## ZrTaC2 (#166), -2% strain applied along the [0001] axis
DFT (PBEsol) results
lattice parameter a: 3.224 Å
cell parameter along the c axis: 15.48 Å
volumetric mass density: 10.59 g/cm3
mean nearest-neighbor separation: 2.246 Å
shortest Ta nearest-neighbour distance: 2.226 Å
d_max from Ta to its first coordination shell: 2.226 Å

## lithium hydride (LiH) (#225), (001) biaxial strain, ε∥ = +2%, ε⊥ = 0
DFT (PBEsol) results
mean nearest-neighbor separation: 1.990 Å
shortest Li nearest-neighbour distance: 1.990 Å
d_max from Li to its first coordination shell: 2.030 Å

## marcasite-type ruthenium diphosphide (#58), +2% strain applied along the [100] axis
DFT (PBEsol) results
lowest optical phonon frequency at Γ (imaginary shown as negative): 187.4 cm⁻¹

## Nb2Mo2S5Se3, nanosheet, in-plane strain: +2%, biaxial
revPBE results
work function Φ: 5.7 eV

## β-silicon nitride, (0001) biaxial strain, ε∥ = +2.25%, ε⊥ = 0
DFT (PBEsol) results
calculated bandgap energy: 4.1 eV
lab value: unstrained Si3N4 (amorphous): band gap 5.0 eV (stoichiometric)

## NaLiMn2S4 (#6)
DFT (PBE) results
V/N: 22 A^3/atom

## Ga3PAs2 (#9), biaxially strained by +2.25% in the (010) plane
DFT (PBEsol) results
hole eff. mass (directional harmonic avg.): 0.088 m_0
strain energy: 10.39 meV atom⁻¹
mean in-plane stress σ∥ (positive = tensile): 3.433 GPa

## Cr3Fe3Bi2 (#187)
DFT (PBE) results
net magnetic moment μ: 0.9 μ_B/atom

## NbWS4, nanosheet, uniaxial ΔL/L0 = +2% along the in-plane direction orthogonal to a shortest lattice vector
r2SCAN meta-GGA results
DOS near EF (about ±0.2 eV): 0.405 states/eV per atom

## B2 CuPd (Pm-3m)
DFT (PBE) results
remark: doubtful
DOS near EF (about ±0.2 eV): 0.682 states/eV per atom

## ordered Sc0.5Al0.5N (#123)
GW (G₀W₀@PBE) results
calculated bandgap energy: 1.6 eV

## sulvanite copper tantalum sulfide
DFT (PBE) results
V/N: 21 A^3/atom

## MoB (I41/amd), +2% biaxial strain in the (100) plane
DFT (PBEsol) results
calculated bandgap energy: 0.0 eV
lab value: unstrained MoB (α, I41/amd): band gap 0 eV (metallic, no gap)

## Sn2Pt2S7Se (#156), biaxially strained by -2.25% in the (0001) plane
PBE+D3(BJ) results
V/N: 20 A^3/atom

## HfTi3N4 (Cmmm)
MACE-MPA-0 (machine-learned potential) results
formation energy from the elements: -1.8 eV/atom

## Ga5AlP6 (Cm)
DFT (PBE) results
volumetric mass density: 3.723 g/cm3
mean nearest-neighbor separation: 2.380 Å
lattice parameter a: 14.44 Å
lattice parameter b: 3.885 Å
cell parameter along the c axis: 9.277 Å
conventional-cell β: 105.8 deg

## tungsten ditelluride (WTe2), nanosheet, in-plane strain: +1.6%, biaxial
Stillinger-Weber (force field) results
remark: without LO-TO splitting
highest Γ-point phonon frequency: 264 cm⁻¹

## Mg4Sb2Se (P4/mmm)
PET-OMat-S (machine-learned potential) results
V/N: 27 A^3/atom

## YAuAl (#216)
r2SCAN meta-GGA results
remark: without LO-TO splitting
highest Γ-point phonon frequency: 211 cm⁻¹

## CrMoN2 (#164)
MACE-MPA-0 (machine-learned potential) results
remark: without LO-TO splitting
highest Γ-point phonon frequency: 593 cm⁻¹

## L21 VCo2Al
r2SCAN meta-GGA results
lowest optical phonon frequency at Γ (imaginary shown as negative): 238.8 cm⁻¹

## Ti2CGe MAX phase (P63/mmc), -2.25% uniaxial strain along [0001], other dimensions held
DFT (PBEsol) results
calculated bandgap energy: 0.0 eV
lab value: unstrained Ti2CGe (P63/mmc): band gap 0 eV (a metal, no gap)

## Zr3Si3P8 (P-6), at 10 GPa
DFT (PBEsol) results
volumetric strain: -10.43 %

## Na2CuF4 (#14)
DFT (PBE) results
largest on-site spin moment: 0.709 μ_B

## layered hexagonal aluminum nitride, -1.2% strain applied along the [0001] axis
B3LYP results
calculated bandgap energy: 5.3 eV
lab value: AlN (phase not stated): band gap 6.0 eV (gate dielectric)

## τ-AlMn
LDA (VWN) results
net magnetic moment μ: 1.1 μ_B/atom

## RbMnTa2O7 (#26)
PBE+U results
lattice parameter a: 11.21 Å
lattice parameter b: 5.115 Å
cell parameter along the c axis: 5.352 Å

## NbWAl10 (P312), +1% biaxial strain in the (0001) plane
MACE-MPA-0 (machine-learned potential) results
strain energy: 2.573 meV atom⁻¹
mean in-plane stress σ∥ (positive = tensile): 2.607 GPa

## ordered In0.5Ga0.5Sb (#156)
r2SCAN meta-GGA results
V/N: 32 A^3/atom

## tantalum arsenide (TaAs) (#109)
PET-OMat-S (machine-learned potential) results
V/N: 18 A^3/atom

## Ba2ZrTiO6 (#38), biaxially strained by +1% in the (100) plane
HSEsol results
calculated minimum direct band gap: 4.756 eV

## Ca4NSbBr2 (#119)
PET-OMAD-S (machine-learned potential) results
lowest optical phonon frequency at Γ (imaginary shown as negative): -198.1 cm⁻¹